Computed values

* lithium indate (LiInO2) [I41/amd, no. 141], (001)-plane biaxial strain: +1.2%: DFT (PBE) static dielectric constant κ 29.4
* ordered In0.8Al0.2N [C2/m, no. 12], (001)-plane biaxial strain: +2%: DFT (LDA) theoretical VBM–CBM gap 0.34 eV
* PtNi2Sn [Fm-3m, no. 225]: DFT (PBE) D(E) averaged from about 0.2 eV below to about 0.2 eV above EF 0.615 states/eV per atom, average electron speed at the Fermi level 5.529 10⁵ m/s
* InNaO [P4/mmm, no. 123], +2.25% equibiaxial strain in (110), other strain components zero: DFT (PBEsol) D(E) averaged from about 0.2 eV below to about 0.2 eV above EF 0.222 states/eV per atom, strain energy 8.229 meV atom⁻¹, avg. in-plane stress (+ = tension) 3.472 GPa
* Ba3SnO4, sheet: hybrid DFT (HSE06) theoretical VBM–CBM gap 1.09 eV
* Tm2Co14Al3 [R-3m, no. 166]: DFT (PBE) lattice parameter a 8.295 angstrom, c lattice constant 12.27 angstrom
* CoFePt3Ni3 [P-4m2]: EAM (force field) volume 12.2 Å³/atom
* ordered Hf0.5Ti0.5O2 [P21/m, no. 11], +2.4% equibiaxial strain in (010), other strain components zero: DFT (PBE) effective mass of electrons 1.51 m0
* calcium carbonate (CaCO3) [Pnma, no. 62], (001)-plane biaxial strain: -1.6%: DFT (PBEsol) volume 12.2 Å³/atom [expt.: unstrained CaCO3 (Pnma): volume = 11.35 Å³/atom (diffraction)]
* cubic perovskite BZO, uniaxial [110] strain of -1.6%: DFT (PBEsol) crystal density 6.288 g/cc, mean distance to the closest neighbouring atom 2.254 angstrom, shortest Zr nearest-neighbour distance 2.085 angstrom, longest center-to-vertex distance in the Zr coordination polyhedron 2.101 angstrom, average transverse strain 0.426 % [expt.: unstrained BaZrO3 (cubic, Pm-3m): density = 6.26 g/cm³ (theoretical density)]
* cubic lithium sulphide, (001)-plane biaxial strain: +1%: AM05 theoretical VBM–CBM gap 3.29 eV
* Ca2HfRuO6 [P4/mmm, no. 123]: SevenNet-0 (machine-learned potential) volume 13.0 Å³/atom
* chalcopyrite magnesium silicon arsenide: HSE06@PBE theoretical VBM–CBM gap 1.75 eV [expt.: band gap = 1.83 eV]
* CaNi2O4 [Cmcm, no. 63]: DFT (r2SCAN) D(E) averaged from about 0.4 eV below to about 0.4 eV above EF 0.259 states/eV per atom, spin polarization near the Fermi level 81.75 %, largest atomic spin magnetic moment 0.971 Bohr magnetons
* Nb3HfO8 [C222, no. 21]: WC (remark: doubtful) D(E) averaged from about 0.4 eV below to about 0.4 eV above EF 0.382 states/eV per atom
* SnSi5 [C2/m]: PET-OMat-S (machine-learned potential) lowest zone-centre optic mode frequency (negative when imaginary) 47.59 cm-1
* ScNbSe2Te2, 2D sheet: DFT (PBE) lattice parameter a 3.672 angstrom, b-axis length 6.605 angstrom, mean distance to the closest neighbouring atom 2.699 angstrom, separation of the outermost nuclei along the surface normal 3.774 angstrom
* Ge2Au2Te5 [P-3m1, no. 164], P-3m1-ordered, unlike-pair fraction 0%: PET-MAD-S 1.6 (machine-learned potential) volume 26.1 Å³/atom
* PdBrI [R3m, no. 160], at the lattice parameters of NiBrI: rev-vdW-DF2 D(E) averaged from about 0.4 eV below to about 0.4 eV above EF 1.138 states/eV per atom
* GaVS2Se2 [P-6m2]: DFT (PBE) D(E) averaged from about 0.2 eV below to about 0.2 eV above EF 0.688 states/eV per atom, spin polarization near the Fermi level -34.67 %, largest atomic spin magnetic moment 0.906 Bohr magnetons
* In4AlP2Sb3 [R3m]: HSE06+D3(BJ) theoretical VBM–CBM gap 0.00 eV
* tetragonal hafnium dioxide: DFT (r2SCAN) lattice parameter a 3.577 angstrom, c lattice constant 5.202 angstrom, crystal density 10.50 g/cc, mean distance to the closest neighbouring atom 2.059 angstrom, shortest O nearest-neighbour distance 2.059 angstrom, longest center-to-vertex distance in the O coordination polyhedron 2.059 angstrom [expt.: HfO2 (phase not stated): density = 10.2 g/cm³]
* Sn2TiGeS4Se4 [C2, no. 5]: PET-OMAD-S (machine-learned potential) volume 26.9 Å³/atom
* BeCdSi2P4 [I-4, no. 82], external pressure of 16 GPa: HSE06@PBE theoretical VBM–CBM gap 1.76 eV
* MoReSe4 [P-6m2, no. 187]: SCAN D(E) averaged from about 0.2 eV below to about 0.2 eV above EF 0.516 states/eV per atom
* lead zirconium oxide (PbZrO3) [P4mm, no. 99]: DFT (LDA) volume 14.0 Å³/atom [expt.: PbZrO3 (Pbam): volume = 14.25 Å³/atom (300 K, diffraction)]
* Au3Cd [Pm-3m, no. 221], external pressure of 12 GPa: PET-OMAD-S (machine-learned potential) (remark: without LO-TO splitting) maximum zone-center phonon frequency (no LO-TO splitting) 179 cm-1
* LiCaSn2 [F-43m]: RPBE theoretical VBM–CBM gap 0.00 eV
* ilmenite-type zinc tin trioxide: DFT (PBE) energy relative to the R32 phase -6.31 meV atom⁻¹
* Heusler LiPd2Ge: WC D(E) averaged from about 0.2 eV below to about 0.2 eV above EF 0.441 states/eV per atom, average electron speed at the Fermi level 7.239 10⁵ m/s
* CuZn5O6 [P3m1, no. 156]: MACE-MPA-0 (machine-learned potential) K0 129 GPa
* MoCu5 [P6322]: DFT (PBEsol) (remark: doubtful: it includes the strain energy of another functional's geometry) formation enthalpy 0.29 eV/atom